First-principles data

Q: What does r²SCAN give for a neutral In vacancy in ZnInF5 (C2/c) (28-atom cell)?
A: The calculated width of the largest electronic gap close to EF is 4.198 eV and the calculated HOMO-LUMO gap is 0.000 eV.

Task: estimate the LDA result for Al_Ga⁰ (site 3 of 4) in monoclinic AlGa2N3 (Pm) (24-atom cell, from the pure elements) (remark: doubtful: it includes the strain energy of another functional's geometry).
Answer: E_f -1.94 eV

Task: estimate the AM05 result for Au_Ag in hexagonal AgPt3 (P-6m2) (1 in 9).
Answer: density of states within about 0.4 eV of the Fermi energy 1.172 states/eV per atom

Q: What does PBEsol give for CoPtO2 delafossite?
A: The density of states within about 0.4 eV of the Fermi energy is 0.251 states/eV per atom.

Q: What does SevenNet-0 (machine-learned potential) give for tetragonal Pd2CrV5 (P-4m2)?
A: The ΔHf is -0.13 eV atom⁻¹.

Task: estimate the optB88-vdW result for a (111)-oriented surface of cubic CeO2 (15.6 Å film).
Answer: IP 6.45 eV
As measured, CeO2 (Fm-3m) has an ionisation energy of 7.55 eV (film, (111) face, photoelectron spectroscopy).

Task: estimate the r²SCAN result for a (11-20)-oriented surface of trigonal AgCoRu2 (P3m1) (8.1 Å film).
Answer: net magnetization 0.66 μB/atom

Q: What does r²SCAN give for monoclinic ZrPbO3 (P21/c)?
A: The unit-cell parameter a is 7.128 Å, the b-axis length is 5.564 Å and the lattice parameter c is 7.652 Å.